First-principles data

Crystal; Space group; System; Theory; Remark; Result; measured
zirconium niobium silicide (ZrNbSi); No. 139; -; r²SCAN; -; cell volume per atom 18 Å³ per atom; -
LiBeN; P21/c; -; r²SCAN; -; E_f -1.0 eV per atom; -
strontium nickel scandium oxide (Sr3NiScO6); No. 167; -; r²SCAN; the magnetic order is undecided; magnetization M 0.1 μB per atom; -
rubidium potassium chromium selenide (RbKCr2Se2); No. 99; -; r²SCAN; -; "largest local moment 3.85 μB; magnetization 0.00 T; absolute value of the spin polarization at EF 0.0 %; energetic preference for ferromagnetism over the lowest-lying alternative ordering -370 meV per magnetic atom"; -
rubidium lithium sulfide (RbLiS); No. 198; -; r²SCAN; -; "ρ_calc 2.75 g cm⁻³; energy relative to competing phases 49 meV/atom; cohesion energy 3.10 eV per atom"; -
cesium titanium fluoride (CsTiF4); No. 51; -; r²SCAN+rVV10; -; magnetization M 0.0 μB per atom; -
potassium cobalt iron selenide (KCoFeSe2); No. 119; -; r²SCAN; -; cell volume per atom 21 Å³ per atom; -
LiFeO5As; No. 13; -; r²SCAN+U; -; magnetization M 0.0 μB per atom; -
trigonal potassium germanium fluoride; -; -; HSE06; -; magnetization M 0.0 μB per atom; -
strontium chromium oxide (SrCrO2); No. 63; -; r²SCAN+U; -; "largest local moment 2.67 μB; magnetization 0.00 T; energetic preference for ferromagnetism over the lowest-lying alternative ordering -406 meV per magnetic atom"; -
thulium lutetium oxide (TmLuO3); No. 148; -; HSE06; 4f levels left out; theoretical min. direct gap 5.95 eV; -
Eu4CaBr4F6; No. 164; -; r²SCAN+U, with Eu²⁺ and U = 5 eV; -; "position of the lowest unoccupied 4f level (r2SCAN+U) 12.3 eV; r2SCAN+U energy of the highest occupied 4f state 1.7 eV"; -
lithium barium bromide (LiBaBr3); No. 4; -; BEEF-vdW; -; cell volume per atom 33 Å³ per atom; -
orthorhombic calcium titanium trioxide; No. 62; -; G0W0@r²SCAN; -; theoretical smallest vertical QP gap minus fundamental QP gap (G₀W₀ without e–h interaction) 0.00 eV; -
titanium iron cobalt silicide (TiFeCo4Si2); No. 166; -; r²SCAN; -; "ρ_calc 7.25 g cm⁻³; cohesion energy 5.23 eV per atom; D(EF) 0.209 per eV per atom"; -
intermetallic La2ScAl3; No. 194; -; r²SCAN; -; cell volume per atom 24 Å³ per atom; -
Ge5F12; No. 14; -; r²SCAN+rVV10; -; "elastic shear modulus 15 GPa; tensile modulus 37 GPa"; -
FeAg2GeSe4; No. 121; -; r²SCAN; -; "largest local moment 3.32 μB; magnetization 0.00 T; energetic preference for ferromagnetism over the lowest-lying alternative ordering -12 meV per magnetic atom"; -
tantalum osmium silicide (TaOsSi); No. 62; ion: Cu, by: interstitial; the learned potential PET-MAD (on structures that it relaxed and DFT didn't); -; "migration energy of interstitial copper from a machine-learned potential 1.38 eV; MLFF-predicted migration energy Em for 3D diffusion of Cu_i 2.42 eV"; -
barium thulium oxide (Ba3Tm2O6); No. 166; -; r²SCAN; -; "ρ_calc 6.62 g cm⁻³; energy relative to competing phases 327 meV/atom"; -
ZrCoSi2; Cmcm; -; PBE; -; "elastic shear modulus 58 GPa; tensile modulus 155 GPa"; -
Cu3Nb2O8; P-1; -; r²SCAN; -; cell volume per atom 12 Å³ per atom; -
K4MgTe3O12; P1; -; r²SCAN; -; "ρ_calc 4.11 g cm⁻³; energy relative to competing phases 33 meV/atom; cohesion energy 3.89 eV per atom"; -
β-thorium disilicide; -; -; r²SCAN; -; magnetization M 0.0 μB per atom; -
yttrium cobalt nickel boride (YCo2NiB2); No. 65; non-spin-polarized; r²SCAN; -; cell volume per atom 11 Å³ per atom; -
sodium uranium nitride (NaUN2); No. 15; -; r²SCAN; -; magnetization M 0.0 μB per atom; -
B2O2NH; No. 9; -; HSE06; -; magnetization M 0.0 μB per atom; -
cesium gadolinium cadmium telluride (CsGdCdTe3); No. 63; -; PBE; -; cell volume per atom 40 Å³ per atom; volume = 37.29 Å³/atom (293 K, diffraction)
thorium iridium phosphide (ThIr2P2); No. 129; -; r²SCAN; -; cell volume per atom 17 Å³ per atom; -
sodium tungsten oxide (NaWO3); No. 221; -; r²SCAN+rVV10; -; cell volume per atom 12 Å³ per atom; volume = 11.50 Å³/atom (diffraction)
rhenium beryllium silicide (Re2BeSi3); No. 151; -; r²SCAN; -; E_f -0.4 eV per atom; -
barium strontium bromide (BaSr2Br6); No. 139; -; r²SCAN+rVV10; -; cell volume per atom 35 Å³ per atom; -